Computed values

MACE-MPA-0 (machine-learned potential) gives orthorhombic zinc metasilicate (ZnSiO3) (Ibam) ((100) biaxial strain, ε = -2%) a mean atomic volume of 14.2 Å3/atom. As measured, unstrained ZnSiO3 (C2/c) has a volume of 11.05 Å³/atom (diffraction). PET-OMat-S+D3(BJ) (machine-learned potential) gives triclinic Hf1 S4 Zr1 (P-1) (ordering with C2/m symmetry, 33% of pairs unlike) a mean atomic volume of 21.7 Å3/atom. PBE gives KNbO3 (Amm2) (+2% uniaxial strain along [100]) a mean atomic volume of 13.5 Å3/atom. Experimentally, unstrained KNbO3 (Amm2) has a volume of 12.94 Å³/atom (diffraction). PET-OMAD-S (machine-learned potential) gives AuCu5Sn4Bi2 (Cm) (-2.25% biaxial strain in the (001) plane) a mean atomic volume of 19.4 Å3/atom. PBE predicts that cubic Fe2 Si1 V3 (Fd-3m) has a mean atomic volume of 12.3 Å3/atom. LDA predicts that Pt3Fe (P4/mmm) (-0.8% uniaxial strain along [100]) has a mean atomic volume of 14.0 Å3/atom. Measurements on unstrained Pt3Fe (Pm-3m) find a volume of 14.42 Å³/atom (diffraction). PBEsol gives hexagonal molybdenum mononitride (MoN) (P6_3/mmc) ((0001) biaxial strain, ε = +0.8%) a mean atomic volume of 9.9 Å3/atom. In the lab, unstrained MoN (P63mc) shows a volume of 10.01 Å³/atom (diffraction). r2SCAN gives trigonal C2 Si1 W1 (P3m1) (ordering with P3m1 symmetry, 25% of pairs unlike) a mean atomic volume of 11.6 Å3/atom. PBEsol predicts that tetragonal Ge1 Ir2 Si1 (P4/mmm) has a mean atomic volume of 13.9 Å3/atom. PET-MAD-S 1.6 (machine-learned potential) predicts that coloradoite (mercury(II) telluride) has a mean atomic volume of 35.6 Å3/atom. Measurements on it find a volume of 33.85 Å³/atom (diffraction). LDA predicts that MgZnO2 (R3m) (at 4 GPa) has a mean atomic volume of 11.3 Å3/atom. PBE+D3(BJ) gives trigonal S1 Se2 Sn2 Te1 (P3m1) (external pressure of 2 GPa) a mean atomic volume of 24.6 Å3/atom. PET-MAD-S 1.6 (machine-learned potential) gives monoclinic Al1 Ga1 N3 Sc1 (C2/c) a mean atomic volume of 9.7 Å3/atom. optB88-vdW gives orthorhombic Mo1 P3 Ta1 W1 (Amm2) a mean atomic volume of 15.3 Å3/atom. PET-OMAD-S (machine-learned potential) gives monoclinic C5 Ge1 Si6 (Cm) a mean atomic volume of 11.7 Å3/atom. PET-OMat-S (machine-learned potential) predicts that B1 carborundum (+2.4% strain applied along the [111] axis) has a mean atomic volume of 8.6 Å3/atom. As measured, unstrained SiC (24-layer polytype, R3m) has a volume of 10.37 Å³/atom (diffraction). LDA gives Au (Fm-3m) (+0.8% biaxial strain in the (001) plane) a mean atomic volume of 16.9 Å3/atom. As measured, unstrained Au (Fm-3m) has a volume of 16.96 Å³/atom (diffraction). PET-OMat-S+D3(BJ) (machine-learned potential) predicts that rhombohedral zirconium chloronitride (ZrNCl) (R-3m) ((0001) biaxial strain, ε = -1.5%) has a mean atomic volume of 16.8 Å3/atom. As measured, unstrained ZrNCl (R-3m) has a volume of 17.29 Å³/atom (diffraction). PBE predicts that tetragonal La2 Lu1 O6 Sc1 (P4/mmm) has a mean atomic volume of 14.3 Å3/atom. PBE+D3(BJ) predicts that orthorhombic Mo3 Re1 S8 (Imm2) (+0.75% strain applied along the [100] axis) has a mean atomic volume of 17.2 Å3/atom. LDA gives MgCdS2 (P3m1) a mean atomic volume of 22.9 Å3/atom. SevenNet-l3i5 (machine-learned potential) gives γ-molybdenum monocarbide a mean atomic volume of 10.5 Å3/atom. SevenNet-0 (machine-learned potential) gives monoclinic Ge1 S1 Se1 (Cc) (remark: doubtful: it relaxed to a cell whose proportions differ from the given one's by over 8%) a mean atomic volume of 27.4 Å3/atom. PBE gives LiCoF4 (P21/c) (spins ferromagnetic) a mean atomic volume of 11.2 Å3/atom. When LiCoF4 (P21/c) is measured, the volume is 10.61 Å³/atom (diffraction). PBEsol gives trigonal Mg1 O4 Zn3 (P3m1) ((0001) biaxial strain, ε = +1%) a mean atomic volume of 12.0 Å3/atom. rSCAN predicts that rock-salt hafnium(III) nitride (Fm-3m) has a mean atomic volume of 11.4 Å3/atom. In the lab, it shows a volume of 11.53 Å³/atom (diffraction). MACE-MPA-0 (machine-learned potential) predicts that tetragonal La2 Mg1 O6 Ti1 (P4/mmm) has a mean atomic volume of 12.2 Å3/atom. In experiments on La2 Mg1 O6 Ti1 (P21/c), the volume is 12.10 Å³/atom (diffraction). SevenNet-l3i5 (machine-learned potential) predicts that Sr3GeS (P3m1) (+2% biaxial strain in the (0001) plane) has a mean atomic volume of 35.1 Å3/atom. PBE gives trigonal C1 V2 (P-3m1) a mean atomic volume of 11.0 Å3/atom. When C1 V2 (Pbcn) is measured, the volume is 10.99 Å³/atom (diffraction). GFN1-xTB (tight binding) gives monoclinic Co3 Pd1 Si8 (C2/m) a mean atomic volume of 14.4 Å3/atom. PBE gives hexagonal Al2 Mg1 O6 Si1 (P-6m2) a mean atomic volume of 9.8 Å3/atom. LAK gives rhombohedral As1 In2 P1 (R3m) (+3% strain applied along the [11-20] axis) a mean atomic volume of 28.7 Å3/atom.